Computed values

When CrTi5ZrN7 [I4mm] ([001], [100] shear strain component = +2.4%) is calculated with r2SCAN, the calculated E_gap is 0.00 eV. When iron palladium [P63/mmc] ([1-100], [0001] shear strain component = +5.4%) is calculated with PBEsol, the calculated E_gap is 0.00 eV. We ran HSE06@PBE on lead zirconate [Amm2] (biaxial ε∥ = +1%, (001) plane) and found that its calculated E_gap is 3.68 eV. Experiment gives unstrained Ga0.25Al0.75As (alloy, F-43m) a band gap of 2.0 eV (300 K, indirect, Schottky barrier photoresponse). We ran PBEsol on Al3GaAs4 [P-43m] (-1.5% biaxial strain in the (111) plane) and found that its calculated E_gap is 1.03 eV. In experiments on unstrained Cs2AgSbBr6 (double perovskite, Fm-3m), the band gap is 1.64 eV (indirect). When cesium silver antimony bromide [Fm-3m] (same cell size and shape as Cs2AgSbI6) is calculated with PBE0@PBE, the calculated E_gap is 2.69 eV. We ran HSE06 on Y3InN4 [C2/m] (C2/m-type order, 42% pairs of dissimilar atoms) and found that its calculated E_gap is 2.07 eV. We ran PBE0 on VBrCl [Cm] (at p = 2 GPa) and found that its calculated E_gap is 4.70 eV. We ran LDA on ZrSnTe4 [P2/m] (uniaxially strained by +2% along [001]) and found that its calculated E_gap is 0.00 eV. In experiments on unstrained Ge0.8Si0.2 (alloy, Fd-3m), the band gap is 0.86 eV (single crystal). We ran PBE on ordered Ge0.8Si0.2 [C2/m] (biaxial ε∥ = +1.6%, (100) plane) and found that its calculated E_gap is 0.00 eV. As measured, unstrained GaP0.2As0.8 (alloy, F-43m) has a band gap of 1.62 eV (300 K). We ran PBE0 on ordered GaP0.2As0.8 [I-4] (biaxial ε∥ = +1.5%, (001) plane) and found that its calculated E_gap is 1.67 eV. When MgCd2ZnO4 [Pm] is calculated with rSCAN, the calculated E_gap is 0.96 eV. We ran GFN1-xTB (tight binding) on ordered Ge0.75Si0.25 [R3m] (biaxial ε∥ = -1.2%, (11-20) plane) (remark: doubtful: the gap is so narrow that the bands may be crossed or inverted) and found that its calculated E_gap is 0.10 eV. When MoCoSi [P-62m] (uniaxially strained by -0.75% along [11-20]) is calculated with PBE, the calculated E_gap is 0.00 eV. When ordered PbS0.2Te0.8 [I4/mmm] (+3% strain along [100], no Poisson relaxation) is calculated with revPBE, the calculated E_gap is 0.53 eV. We ran LAK on Ni3Al4 [C2/m] and found that its calculated E_gap is 0.00 eV. We ran LDA on RbW2O6 [Fd-3m] (biaxial ε∥ = +1.6%, (001) plane) and found that its calculated E_gap is 0.00 eV. We ran HSEsol on lead titanate [Amm2] and found that its calculated E_gap is 3.31 eV. When Al2AsSb [P3m1] (+2% biaxial strain in the (0001) plane, other dimensions held) is calculated with PBE, the calculated E_gap is 0.19 eV. We ran LAK on ordered Ga0.5Al0.5Sb [R3m] (+2% (0001) biaxial strain, out-of-plane dimension fixed) and found that its calculated E_gap is 0.49 eV. As measured, WO3 (P21/c) has a band gap of 2.7 eV (n-type). When ReO3-type tungsten trioxide (uniaxially strained by -1.6% along [001]) is calculated with PBE0@PBE, the calculated E_gap is 2.80 eV. When AlTaS4 [Cmmm] is calculated with r2SCAN, the calculated E_gap is 0.00 eV. Experimentally, NbN (δ, cubic, Fm-3m) has a band gap of 0 eV (a metal, no gap). We ran PBE on NbN [P-62m] and found that its calculated E_gap is 0.00 eV. We ran HSE06@PBE on GeSi2O6 [C2] (biaxial ε∥ = -1.5%, (001) plane) and found that its calculated E_gap is 6.73 eV. When unstrained HfSiO4 (amorphous) is measured, the band gap is 6.0 eV. When hafnium silicate [F-43m] (same cell size and shape as TiSiO4) is calculated with HSE06, the calculated E_gap is 6.51 eV.